Q: What does AM05 give for ScAlN2 in R-3m?
A: The calculated minimum direct band gap is 2.470 eV.

Task: estimate the PET-OMat-S (machine-learned potential) result for InBN2 in P-4m2 (-2% biaxial strain in the (001) plane).
Answer: V/N 9.9 Å^3/atom

Task: estimate the DFT (PBEsol) result for C15 TaV2.
Answer: min. optical phonon freq. at Γ (imag. as negative) 155.4 cm^-1, electron-phonon coupling strength λ 0.867 and average distance an electron travels between collisions at room temperature 1.633 nm

Q: What does HSE06@PBE give for silver aluminum sulfide in P3m1 (+1.5% [0001] uniaxial strain, lateral dimensions fixed)?
A: The calculated band gap is 2.76 eV.
Measurements on unstrained AgAlS2 (I-42d) find a band gap of 3.13 eV (single crystal, room-temperature gap).

Task: estimate the PBEsol on HSE06 bands + spin-orbit coupling result for GeSiC2 in P-4m2 (-2% biaxial strain in the (100) plane) (remark: doubtful).
Answer: one-third of the trace of the electron mobility tensor at room temperature 1498 cm² V⁻¹ s⁻¹, average electron mobility in the strained plane at room temperature 1688 cm² V⁻¹ s⁻¹, cross-plane electron mobility (normal to the strained plane, 300 K) 1119 cm² V⁻¹ s⁻¹, p-type carrier mobility at room temperature (orientational average) 581.2 cm² V⁻¹ s⁻¹, ⟨μh⟩ in the strained plane (300 K) 834.7 cm² V⁻¹ s⁻¹ and hole mobility μh normal to the plane of strain at room temperature 74.26 cm² V⁻¹ s⁻¹

Q: What does MACE-MPA-0 (machine-learned potential) give for lanthanum monotelluride in P63/mmc?
A: The V/N is 34.6 Å^3/atom.
In experiments on LaTe (Fm-3m), the volume is 32.91 Å³/atom (diffraction).

Q: What does DFT (PBE) give for CaCd2P2 in P-3m1?
A: The conduction-band effective mass is 0.12 mₑ.

Task: estimate the rev-vdW-DF2 result for boron nitride in Fmm2 ((010) plane strained biaxially by -0.5%).
Answer: a-axis lattice constant 2.501 Å, b lattice parameter 6.595 Å, cell length c 4.326 Å, ρ 2.310 g/cm³, average distance from each atom to its closest neighbor 1.443 Å and shortest N–X distance (X in the first shell) 1.443 Å
As measured, unstrained BN (phase not stated) has a density of 2.27 g/cm³ (ceramic).